Formula  Symmetry  Case  Method  Remark  Result  expt.
Ba2MoNZn  No. 123  -  SevenNet-l3i5 (machine-learned potential)  without LO-TO splitting  highest-frequency Γ mode without LO–TO splitting 251 cm^-1  -
CsGaSe2  C2/c  -  GGA-PBEsol  -  formation energy per atom -0.97 eV/atom  -
BBaCu2P  No. 107  on the lattice of BaIr2BP  HISS  -  density of states N(E) averaged over approximately E_F ± 0.2 eV 0.323 states/eV per atom  -
AlBaN3Si  No. 4  -  GGA-PBEsol  -  wavenumber of the lowest-lying optical phonon at the Brillouin zone centre (negative if imaginary) 108.4 cm^-1; relative permittivity ε_r (electronic contribution, averaged over directions) 5.656; zero-frequency electronic refractive index (directional average) 2.378  -
HfPd2  No. 71  on the lattice of TaPd2  GGA-PBEsol  -  density of states N(E) averaged over approximately E_F ± 0.2 eV 0.547 states/eV per atom; mean Fermi speed 4.821 10⁵ m/s; direction-averaged Drude plasma frequency 4.951 eV; ρ_0λ averaged over transport directions 11.11 10⁻¹⁶ Ω m²  -
Cl6Cs2InK  No. 148  -  HSE  -  formation energy per atom -1.83 eV/atom  -
Au4PdY  No. 160  -  SCAN  doubtful: it includes the strain energy of another functional's geometry  formation energy per atom -0.65 eV/atom  -
K3S2Sc3SeTe3  No. 8  -  GGA-PBEsol  -  formation energy per atom -1.48 eV/atom  -
Cu2MgS2SiTe2  No. 42  -  MACE-MPA-0 (machine-learned potential)  -  formation energy per atom -0.46 eV/atom  -
Al2B6N5P3  No. 156  -  PET-OMAD-S (machine-learned potential)  -  elastic constant C44 125.5 GPa; VRH Poisson's ratio 0.243; speed of sound (longitudinal, polycrystalline) 10.90 km s⁻¹; transverse wave speed c_T in a polycrystalline solid 6.357 km s⁻¹; Debye temperature (elastic) 1001 K  -
CaRaSe2  No. 166  on the lattice of RaPbSe2  PET-MAD-S 1.6 (machine-learned potential)  without LO-TO splitting  highest-frequency Γ mode without LO–TO splitting 202 cm^-1  -
Cu2InPd2Sn  No. 107  -  r²SCAN  without LO-TO splitting  highest-frequency Γ mode without LO–TO splitting 202 cm^-1  -
Ca4F2O3  No. 12  -  DD-RSH-CAM  -  computed smallest direct gap 7.975 eV  -
O2RbTl  No. 166  -  HSE06@PBE  -  computed smallest direct gap 2.180 eV  -
NaS2Sb  No. 160  -  HSE  -  computed smallest direct gap 1.785 eV  NaS2Sb (alloy, Fm-3m): smallest direct gap 2.0 eV (film, optical absorption)
In4P2BiSb  P-4m2  -  GGA-PBEsol  -  computed E_gap 0.00 eV  -